crystal & symmetry & system & experimental value & method & result \\
\hline
Li2CO3·H2O & P21/c & - & - & HSE06+D3 & magnetization M 0.0 Bohr magnetons per atom \\
Mg$_{8}$MoCd$_{7}$GaSn$_{15}$As$_{32}$ & P1 & - & - & r2SCAN+rVV10 & ΔH$_{f}$ -0.3 eV atom⁻¹ \\
BiRhHf$_{15}$Ti$_{7}$O$_{48}$ & Cmm2 & - & - & r2SCANh & calculated band gap 2.1 eV \\
Sr$_{3}$Ge$_{2}$As$_{4}$ & C2/c & - & - & r2SCAN meta-GGA & ΔH$_{f}$ -0.9 eV atom⁻¹ \\
ZnCoSe2 & I-42d & (110) surface, slab: large & - & the study of adsorption in HSE06+D4 (starting from r2SCAN+rVV10's structures) & energy of adsorption of CO from the D4-corrected HSE06 hybrid functional -0.91 eV \\
CoGaAl$_{2}$ & P4$_{2}$/mnm & (212) surface plane, non-spin-polarized & - & r2SCAN+rVV10 & surface energy 1.7 J/m^2 \\
Dy2CF2 & P4/nmm & - & - & r2SCAN+rVV10 & atomic volume 14 Å^3/atom \\
MnFe$_{2}$Co & I4/mmm & - & - & r2SCAN meta-GGA & calculated band gap 0.0 eV \\
Hf$_{3}$W$_{4}$C$_{7}$ & P6$_{3}$/mmc & - & - & r2SCAN meta-GGA & rigidity modulus 232 GPa; tensile modulus 565 GPa \\
ordered Cs$_{0.5}$K$_{0.5}$LaThTiO$_{6}$ & Pmma & - & - & r2SCAN meta-GGA & atomic volume 16 Å^3/atom \\
CaTe$_{2}$O$_{5}$ & P2$_{1}$/c & (001) surface plane & - & r2SCAN meta-GGA & surface energy 0.5 J/m^2 \\
SrLa$_{4}$O$_{2}$N$_{3}$ & R$\bar{3}$m & - & - & r2SCAN+rVV10 & ΔH$_{f}$ -2.2 eV atom⁻¹ \\
Cs2MgI2Cl2 & I4/mmm & - & - & r2SCAN+rVV10 & rigidity modulus 7 GPa; tensile modulus 19 GPa \\
Th3P4-type Zr$_{3}$N$_{4}$ & - & - & - & r2SCAN meta-GGA & ΔH$_{f}$ -1.7 eV atom⁻¹ \\
SrTa$_{2}$O$_{6}$ & P$\bar{3}$1m & ion: Mn2+, site: Sr & - & a hybrid's calculation of manganese's light (HSE06 ΔSCF on r2SCAN+U's structure, scaled to measurement) & Mn²⁺ emission energy 2.53 eV \\
Pb$_{2}$YSbO$_{6}$ & P2/c & - & Pb2YSbO6 (C2/c): volume = 14.33 Å³/atom (300 K, diffraction) & r2SCAN meta-GGA & atomic volume 14 Å^3/atom \\
PdCu$_{4}$AuSb & I4/mmm & - & - & r2SCAN meta-GGA & calculated density 10.98 g/cm3; energy relative to competing phases 50 meV per atom; E$_{coh}$ 3.75 eV atom⁻¹; electronic DOS g(E$_{F}$) 0.29 per eV per atom \\
NaMgSF & Pnma & - & - & HSE06 hybrid DFT & calculated band gap 4.2 eV \\
AcBO$_{3}$ & Pnma & - & - & HSE06 hybrid DFT & calculated band gap 6.7 eV \\
Ag$_{2}$CdSiS$_{4}$ & I$\bar{4}$ & - & - & r2SCAN+rVV10 & magnetization M 0.0 Bohr magnetons per atom \\
ordered MgSe$_{0.5}$S$_{0.5}$ & Pnma & - & - & r2SCAN meta-GGA & calculated density 2.70 g/cm3; energy relative to competing phases 50 meV per atom; E$_{coh}$ 3.75 eV atom⁻¹ \\
La$_{6}$PtI$_{10}$ & P$\bar{1}$ & - & - & r2SCAN+rVV10 & calculated density 5.62 g/cm3; energy relative to competing phases 93 meV per atom; E$_{coh}$ 4.21 eV atom⁻¹ \\
Rb$_{2}$LiNbTe$_{4}$ & Fddd & - & - & r2SCAN+rVV10 & atomic volume 38 Å^3/atom \\
La$_{2}$AlRuO$_{6}$ & P2$_{1}$/c & neutral point defect V$_{\mathrm{O}}$, at the O-rich extreme & - & r2SCAN meta-GGA & formation energy 4.0 eV \\